Computed values

[r2SCAN+rVV10] rhombohedral AgScO₂(112̄0) on top of TiO₂(100) [P4₂/mnm]: work of separation W_sep = 1.14 J m-2, shortest interfacial contact distance = 1.87 Å, interface dipole (ID) = -2.13 eV
[r2SCAN+rVV10 with HSE06 band edges] tetragonal AgGaS₂(101)/tetragonal CuGaSe₂(101) heterostructure: VBO (AgGaS₂ − CuGaSe₂) = -0.829 eV, CBO (AgGaS₂ − CuGaSe₂) = 0.0783 eV
[r2SCAN+rVV10] Ni(111) in contact with rock salt-type TaN(001): angle of contact = 59.3 deg, equilibrium interface separation deq = 2.11 Å
[r2SCAN+rVV10 with HSE06 band edges] fcc Pt(111)/tetragonal YPO₄(110) stack (remark: this method failed a lab check: a barrier's change between two metals on one substrate): Ec − EF at the interface = 3.92 eV, EF − Ev at the interface = 3.95 eV
[r2SCAN+rVV10 with HSE06 band edges] tetragonal La₂Pd₂O₅(110)/tetragonal SnO₂(101) heterostructure: VBO (La₂Pd₂O₅ − SnO₂) = 1.70 eV, CBO (La₂Pd₂O₅ − SnO₂) = 1.70 eV
[r2SCAN+rVV10 with HSE06 band edges] W(110) in contact with Nb₂O₅(111): Ec − EF at the interface = 0.425 eV
[r2SCAN+rVV10 with HSE06 band edges] rhombohedral LiRhO₂(101̄4)/monoclinic Ga₂O₃(100) heterostructure, fit 2: VBO (LiRhO₂ − Ga₂O₃) = 2.23 eV, CBO (LiRhO₂ − Ga₂O₃) = 1.44 eV
[r2SCAN+rVV10 with HSE06 band edges] Cu₂WS₄/BiClTe van der Waals heterostructure (remark: this method failed a lab check: barrier for holes): VBO (BiClTe − Cu₂WS₄) = 0.371 eV
[r2SCAN+rVV10] Pb(111) in contact with polar orthorhombic hafnia-type HfO₂(100) (remark: this method failed a lab check: a work of adhesion's change between two substrates): work of separation W_sep = 0.410 J m-2, work of adhesion Wad (at most 2γ_metal) = 0.410 J m-2, angle of contact = 96.9 deg
[r2SCAN+rVV10] MoSi2-type TaNi₂(110) on top of hexagonal WC(101̄1), fit 3: work of separation W_sep = 5.00 J m-2, shortest interfacial contact distance = 2.26 Å, contact potential Vc = 0.658 eV
[r2SCAN+rVV10] Os(0001)/1L-α-In₂Se₃ (octahedral In down) contact (remark: the sheet didn't stay whole): rigid work of separation = 2.36 J m-2, interfacial separation d_int = 2.21 Å, contact work function = 5.51 eV, ΔE_vac on adding the sheet = -1.27 eV
[r2SCAN+rVV10 with HSE06 band edges] P-3m1 BaMg2Sb2(0001) on Fm-3m SrF2(111), fit 3: VBO (BaMg₂Sb₂ − SrF₂) = 6.59 eV, CBO (BaMg₂Sb₂ − SrF₂) = -1.31 eV
[r2SCAN+rVV10] P63/mmc MoS2(0001) on Pnma NaMgF3(010): work of separation W_sep = 0.328 J m-2, shortest interfacial contact distance = 2.94 Å, interface dipole (ID) = 0.0196 eV
[r2SCAN+rVV10] orthorhombic NiSi(001) on top of tetragonal LaOCl(001) (remark: this method failed a lab check: work of separation): work of separation W_sep = 0.381 J m-2
[r2SCAN+rVV10 with HSE06 band edges] perovskite CaSnO₃(010)/cubic GaAs(100) heterostructure, fit 2: VBO (CaSnO₃ − GaAs) = -2.72 eV, CBO (CaSnO₃ − GaAs) = 0.182 eV
[r2SCAN+rVV10 with HSE06 band edges] Fm-3m NbN(100) on Pm-3m CsBr(100) (remark: this method failed a lab check: a barrier's change between two metals on one substrate): Ec − EF at the interface = 0.967 eV, EF − Ev at the interface = 4.60 eV
[DFT-r2SCAN] CPa (space group No. 225): bulk elastic modulus = 180 GPa
[r2SCAN+rVV10 with HSE06 band edges] orthorhombic Sr₂In₂O₅(100)/tetragonal BaTiO₃(110) heterostructure: VBO (Sr₂In₂O₅ − BaTiO₃) = 0.919 eV, CBO (Sr₂In₂O₅ − BaTiO₃) = -0.0666 eV
[r2SCAN+rVV10] bilayer PbSb₂S₄: interlayer normal stiffness = 37.2 GPa/nm, shear stiffness per unit area = 14.5 GPa/nm, vertical distance between the layers' facing surface atoms = 2.80 Å
[r2SCAN+rVV10] TiSi₂(021) [Cmcm] on top of rhombohedral KDyS₂(101̄4), fit 2: shortest interfacial contact distance = 2.29 Å, interface dipole (ID) = 1.70 eV
[r2SCAN+rVV10] orthorhombic AgCuS(010) on top of cubic GaAs(100): shortest interfacial contact distance = 2.32 Å, interface dipole (ID) = -0.514 eV
[r2SCAN+rVV10 with HSE06 band edges] Pm-3m YbIn(110) on P63/mmc BN(0001) (remark: this method failed a lab check: a barrier's change between two metals on one substrate): Ec − EF at the interface = 1.66 eV, EF − Ev at the interface = 3.85 eV
[r2SCAN+rVV10] hexagonal HfB₂(0001) on top of hexagonal Ru(0001): work of separation W_sep = 5.62 J m-2, shortest interfacial contact distance = 2.60 Å, contact potential Vc = -0.303 eV
[r2SCAN+rVV10] Pm-3m ScPd3(111) on R-3 NaBiO3(0001): shortest interfacial contact distance = 1.96 Å, interface dipole (ID) = 1.17 eV
[DFT-r2SCAN] (Sr,U)Ox-inserted amorphous SiO₂/HfO₂ (inserted cations: 75% Sr, 25% U) (remark: a learned potential made the glass): threshold voltage shift = -0.722 V, added stack thickness Δt = 2.86 Å, formation energy per cation from the crystalline oxide = -0.920 eV
[DFT-r2SCAN] cubic TeZn: calculated band-gap energy = 1.78 eV [measured: band gap 2.26 eV]
[r2SCAN+rVV10 with HSE06 band edges] cubic Ca₃BiN(100)/monoclinic HfZrO₄(001) [ferroelectric hafnia (100)] heterostructure: VBO (Ca₃BiN − HfZrO₄) = 5.10 eV, CBO (Ca₃BiN − HfZrO₄) = 0.0920 eV
[r2SCAN+rVV10] C40 NbGe₂(0001) on top of cubic InAs(111)A: shortest interfacial contact distance = 2.34 Å, interface dipole (ID) = -0.364 eV
[r2SCAN+rVV10] TaN(101̄0) [P6̄m2] on top of trigonal Te(101̄0) (remark: this method failed a lab check: work of separation): work of separation W_sep = 0.474 J m-2
[r2SCAN with hybrid band edges] GaN covered by a-Hf₀.₈Al₀.₂O₁.₁₆N₀.₅ (remark: a learned potential made the glass): VBO (GaN − Hf₀.₈Al₀.₂O₁.₁₆N₀.₅) = 0.170 eV
[r2SCAN+rVV10] rhombohedral Bi₂Te₂S(0001) on top of orthorhombic Ta₃N₅(001): work of separation W_sep = 0.559 J m-2, shortest interfacial contact distance = 2.98 Å, interface dipole (ID) = -0.306 eV
[DFT-r2SCAN] (Ti,W)Ox-inserted amorphous SiO₂/HfO₂ (inserted cations: 50% Ti, 50% W) (remark: a learned potential made the glass): threshold voltage shift = -0.143 V, added stack thickness Δt = 3.45 Å, formation energy per cation from the crystalline oxide = 0.087 eV